Calculated properties

Within SevenNet-l3i5 (machine-learned potential), the B2 BeNi(110) surface (9.1 Å film) is found to have a surface energy of 2.19 J/m².
Al6P5N in P31m was studied in GGA-PBEsol (remark: doubtful: it includes the strain energy of another functional's geometry), where its formation energy equals -0.66 eV per atom.
CsNa2 in P63/mmc was studied in MACE-MPA-0 (machine-learned potential), where its volume equals 57.6 Å³ per atom.
the CoNiIn<sub>2</sub>(110) surface in P4/mmm, No. 123 (6.6 Å film) was studied in r²SCAN, where its calculated band gap equals 0.00 eV.
Within LDA+U, Sn<sub>3</sub>V<sub>2</sub>O<sub>8</sub> in C2, No. 5 is found to have a mean electron effective mass of 1.64 electron masses.
Within r²SCAN, the PdNiGe<sub>2</sub>(100) surface in Pmn2<sub>1</sub>, No. 31 (7.0 Å film) (remark: doubtful: it includes the strain energy of another functional's geometry) is found to have a surface energy of 1.36 J/m².
the HfThSi<sub>2</sub>O<sub>8</sub>(100) surface in I-4m2, No. 119 (3.4 Å film) was studied in r2SCAN+rVV10, where its electron affinity equals 3.06 eV.
the MgScPtSi(10-10) surface in P6<sub>3</sub>mc, No. 186 (11.2 Å film) was studied in GGA-PBEsol, where its mean distance to the nearest neighbour equals 2.556 Å, its distance between the film's outermost nuclei equals 10.02 Å and its shortest distance between two atoms equals 2.332 Å.
Within GGA-PBE, Pb<sub>3</sub>Hf<sub>2</sub>TiO<sub>9</sub> in Cm, No. 8 (remark: doubtful) is found to have a hole mass (harmonic mean over directions) of 0.737 m_e.
Gallium at the silicon position (site 1 of 2) in WMoSi<sub>2</sub>C<sub>4</sub> in P3m1, No. 156 (1 in 8) was studied in r2SCAN+SOC (remark: doubtful: it includes the strain energy of another functional's geometry), where its substitution energy equals 1.58 eV.
Within DFT-LDA, the tin antimonide(100) surface in P4/mmm, No. 123 (15.5 Å film) is found to have a work function of 4.40 eV.
Within bond-order (force field), zincblende cadmium selenide in F-43m, No. 216 is found to have a longitudinal speed of sound in a polycrystal of 3.661 km/s, a transverse speed of sound in a polycrystal of 1.793 km/s and an elastic Debye temperature of 198.4 K. When CdSe (P63mc) is measured, the longitudinal speed of sound is 3.86 km/s (single crystal, 300 K, piezoelectrically active mode), the transverse speed of sound is 1.622 km/s (polycrystal, 295 K, ultrasonic pulse-echo) and the Debye temperature is 180 K.
Within DFT-LDA, the B<sub>2</sub>AsSb(11-20) surface in R3m, No. 160 (7.0 Å film) is found to have an ionization potential of 5.21 eV.
the layered perovskite KLaTiO<sub>4</sub>(100) surface (5.7 Å film) was studied in GGA-PBEsol, where its electron affinity equals 1.95 eV.
Within SevenNet-l3i5+D3(BJ) (machine-learned potential), neutral interstitial copper in SnSiO<sub>4</sub> in C222<sub>1</sub>, No. 20 (24-atom cell, from the pure elements) is found to have a formation energy of 1.38 eV.
Within PET-OMat-S+D3(BJ) (machine-learned potential), the In<sub>4</sub>AlAs<sub>2</sub>Sb<sub>3</sub>(11-20) surface in R3m, No. 160 (6.8 Å film) is found to have a surface energy of 0.61 J/m².
Within DFT-LDA, SnPb<sub>3</sub>Se<sub>4</sub> in Pm-3m, No. 221 (remark: doubtful: the result may have an error that comes from the set-up or the analysis) is found to have a shear modulus (Hill average) of 34.08 GPa, a Young's modulus (Hill average) of 86.10 GPa, a Poisson's ratio (Hill average) of 0.263, a longitudinal speed of sound in a polycrystal of 3.589 km/s, a transverse speed of sound in a polycrystal of 2.035 km/s and an elastic Debye temperature of 225.6 K.
Within HSE06@PBE, AlTaO4 in I41md is found to have a calculated band gap of 4.62 eV.
PbSb2O6 in P-31m was studied in MACE-MPA-0 (machine-learned potential), where its volume equals 15.3 Å³ per atom. Measurements on it find a volume of 14.49 Å³/atom (diffraction).
Sulfur at the phosphorus position in molybdenum phosphide in P3m1, No. 156 (under -0.8% of biaxial strain in the (0001) plane, 1 in 18) was studied in GGA-PBEsol, where its density of states within about 0.4 eV of the Fermi level equals 0.374 states/eV per atom.
A neutral Mg-on-Zn antisite in MgZnO2 in R-3m (52-atom cell, from the pure elements) was studied in DFT-LDA (remark: doubtful: it includes the strain energy of another functional's geometry), where its formation energy equals -2.70 eV.
Germanium at the gallium position (site 1 of 4) in Ga<sub>4</sub>Al<sub>3</sub>PAs<sub>6</sub> in R3m, No. 160 (25% Ge) was studied in LAK (remark: doubtful), where its net spin moment of the cell equals 0.055 μB and its largest spin moment on one atom equals 0.018 μB.
SrTe<sub>2</sub>O<sub>6</sub> in Cmcm, No. 63 was studied in r²SCAN, where its hole mass (harmonic mean over directions) equals 2.233 m_e and its highest zone-centre vibration of the computed cell equals 826.5 cm⁻¹.
A 2D sheet of TiPtSe<sub>2</sub>Te<sub>2</sub> in Pm, No. 6 (1 layer) was studied in optB88-vdW, where its density of states within about 0.2 eV of the Fermi level equals 0.307 states/eV per atom.
the Sc<sub>3</sub>AlN<sub>4</sub>(11-20) surface in R-3m, No. 166 (7.8 Å film) was studied in SCAN, where its ionization potential equals 3.50 eV.
Chlorine at the sulfur position in a sheet of PtSSe (1 in 12) was studied in GGA-PBEsol (remark: doubtful), where its work function equals 5.03 eV.
Ga5N2PAs2 in Cm was studied in GGA-PBE, where its formation energy equals -0.21 eV per atom.
A neutral tellurium-on-palladium antisite defect in PtPdTe<sub>2</sub>Se<sub>2</sub> in Pm, No. 6 (24-atom cell, from the pure elements) was studied in GGA-PBE, where its formation energy equals 1.44 eV.
Within PET-OMAD-S (machine-learned potential), GeSi5 in P3m1 is found to have a formation energy of 0.01 eV per atom.
A 2D sheet of SnBiSbTe<sub>4</sub> in R3m, No. 160 (2 layers) was studied in r2SCAN+rVV10 (remark: doubtful), where its ionization potential equals 4.96 eV.
Within GGA-PBE, a 2D sheet of VSnSSe<sub>3</sub> in Cm, No. 8 (1 layer) (remark: doubtful) is found to have a work function of 5.45 eV.
N substituting for C in TiC in P63/mmc (1 in 16) was studied in GGA-PBE (remark: doubtful), where its substitution energy equals -2.44 eV.